Simulation summary

At the DFT-r2SCAN level, rhombohedral ZnMnSc6N2 (space group No. 155) shows a volume per atom of 17 A^3/atom. In the lab, Mg5Eu (P63/mmc) shows a volume of 28.07 Å³/atom (diffraction). At the DFT-r2SCAN level, hexagonal Mg5Eu (space group No. 191) shows a volume per atom of 27 A^3/atom. In the lab, PbBaO3 (C2/m) shows a volume of 15.47 Å³/atom (diffraction). At the OFR2 level, cubic perovskite PbBaO3 shows a volume per atom of 16 A^3/atom. According to DFT-PBEsol, monoclinic Fe4Mo3NbTi4 (space group No. 10) has a volume per atom of 14 A^3/atom. At the DFT-HSE06 level, rhombohedral Ga4AlNP4 (space group No. 160) (-1.5% biaxial strain in the (0001) plane) shows a volume per atom of 18 A^3/atom. As measured, YCrB4 (Pbam) has a volume of 9.87 Å³/atom (diffraction). At the DFT-PBEsol level, YCrB4 (space group Cmmm) shows a volume per atom of 10 A^3/atom. At the PET-OMAD-S (machine-learned potential) level, monoclinic In4Cu4Pb3Mg3 (space group No. 8) (Cm order with 38% unlike pairs) shows a volume per atom of 21 A^3/atom. According to r²SCAN+rVV10, Mg3La3IrPd2 (space group P-62m) has a volume per atom of 23 A^3/atom. At the DFT-HSE06 level, rhombohedral GaTlF6 (space group No. 148) shows a volume per atom of 14 A^3/atom. At the PET-OMat-S (machine-learned potential) level, tetragonal PbPt5P (space group No. 123) (-1.2% biaxial strain in the (110) plane) shows a volume per atom of 17 A^3/atom. At the PBEsol+D3(BJ)-ATM+SOC level, face-centered cubic Ar shows a volume per atom of 41 A^3/atom. According to MACE-MPA-0 (machine-learned potential), monoclinic AgAuBa (space group No. 12) (-2.25% uniaxial strain along [100]) has a volume per atom of 30 A^3/atom. According to DFT-PBEsol, monoclinic HgMnF2 (space group No. 12) (+2% biaxial strain in the (001) plane) has a volume per atom of 19 A^3/atom. At the DFT-r2SCAN level, tetragonal PbCo4Sc5 (space group No. 123) (remark: doubtful) shows a volume per atom of 17 A^3/atom. According to PET-OMat-S (machine-learned potential), orthorhombic Ni5PdFe4Mn2 (space group No. 25) has a volume per atom of 12 A^3/atom. Experimentally, unstrained Nb2SnO6 (C2/c) has a volume of 12.87 Å³/atom (diffraction). At the DFT-PBEsol level, monoclinic Nb2SnO6 (space group No. 15) (-3.6% uniaxial strain along [100]) shows a volume per atom of 13 A^3/atom. Experiment gives unstrained WIr (Pmma) a volume of 14.78 Å³/atom (diffraction). At the PET-OMAD-S (machine-learned potential) level, B19 WIr (space group Pmma) (-1.2% uniaxial strain along [001]) shows a volume per atom of 15 A^3/atom. At the MACE-MPA-0 (machine-learned potential) level, rhombohedral AlBiO3 (space group No. 161) (-1% biaxial strain in the (10-10) plane) shows a volume per atom of 11 A^3/atom. According to SevenNet-0 (machine-learned potential), trigonal CaB2O3F2 (space group No. 157) has a volume per atom of 10 A^3/atom. According to DFT-PBEsol, tetragonal RuMgO4 (space group No. 141) has a volume per atom of 12 A^3/atom. At the DFT-HSE06 level, WGaBr6 (space group F-43m) shows a volume per atom of 34 A^3/atom. At the DFT (LDA) level, tetragonal Hg2PdTa (space group No. 123) shows a volume per atom of 18 A^3/atom. According to MACE-MPA-0 (machine-learned potential), cubic TlSc3 (space group No. 221) has a volume per atom of 24 A^3/atom. According to DFT-r2SCAN, tetragonal Zn4PbSe5 (space group No. 139) has a volume per atom of 21 A^3/atom.